Simulation summary

compound; symmetry; system; experiment; theory; remark; result
GaSbO4; F-43m; -; -; optB86b-vdW; -; volume 25.4 Å^3/atom
AlPdAu6; I4/mmm; on the lattice of MgPdAu6; -; DFT (PBEsol); -; frequency of the lowest Γ-point optical mode (negative values denote imaginary frequencies) 48.32 cm⁻¹
K2ScSbTe2S2; P2/m; -; -; DFT (r2SCAN); doubtful: the cell and its end members may not have kept one structure; mixing energy relative to K2ScSbTe4 and K2ScSbS4 in the P2/m structure 96.82 meV/atom
Al5P2AsN2; I-4m2; at 1.5 GPa; -; r2SCAN+D4; -; static dielectric constant 11.2
MgCaLi2Br4Cl2; P1, triclinic; -; -; M11; -; calculated min. direct gap 10.68 eV
Ba2H3Br; P-3m1; -; volume = 21.56 Å³/atom (diffraction); DFT (r2SCAN); -; volume 21.9 Å^3/atom
Ga5As4Sb; I-4m2; -; -; GFN1-xTB (tight binding); -; "stiffness matrix element C44 32.75 GPa; ν_VRH 0.296; hardness (Vickers, empirical estimate) 4.005 GPa; vL (polycrystal) 4.234 km s⁻¹; isotropic aggregate VS 2.280 km s⁻¹; Debye temperature from elastic constants 258.9 K"
Lu-Cu-Ga compound LuCu4Ga; Cmmm, orthorhombic; -; -; hybrid DFT (HSE06); doubtful: it includes the strain energy of another functional's geometry; formation energy from the elements -0.28 eV atom⁻¹